According to SevenNet-l3i5 (machine-learned potential), InNaO [No. 47] (at 2.5 GPa) has a V/N of 15.6 Å³/atom.
At the optB86b-vdW level, GaSe₂ [No. 1] (+2.4% uniaxial strain along [100], other dimensions held) shows a calculated minimum direct energy gap of 0.584 eV.
According to PBEsol, LiScTiCoCu₂Al₃ [No. 6] has a mean density of states in a window of roughly ±0.2 eV centred on EF of 0.663 states/eV per atom, a Voigt–Reuss–Hill shear modulus of 51.77 GPa, a Hill-averaged Young's modulus of 133.4 GPa, a Poisson's ratio νH in the Hill approximation of 0.289, a speed of sound (longitudinal, polycrystalline) of 6.062 km/s and a polycrystalline transverse sound velocity of 3.305 km/s.
At the r2SCAN+rVV10 level, CrF₆ [No. 148] (+0.75% biaxial strain in the (11-20) plane) (remark: doubtful: two programs disagree under rev-vdW-DF2) shows a V/N of 11.8 Å³/atom.
At the LDA level, AuAlSnSe₄ [No. 82] shows a mh* (harmonic average over directions) of 0.144 m_0.
At the GAM level, L10 VIr [No. 123] shows a bulk modulus B of 258 GPa.
When unstrained MgTa2O6 (P42/mnm) is measured, a = 4.714, c = 9.204 Å (300 K, powder X-ray diffraction). According to HSE06, MgTa2O6 [P42/mnm] (-1.5% biaxial strain in the (001) plane) has a unit-cell parameter a of 4.652 Å, a cell parameter along the c axis of 9.273 Å, a ρ_calc of 7.980 g/cc, a mean NN distance of 1.979 Å, a shortest O–neighbor distance in the first coordination shell of 1.967 Å and a maximum distance from O to its first-shell neighbors of 2.100 Å.
According to PBEsol, RbPbCl₃ [No. 167] has a V/N of 33.4 Å³/atom.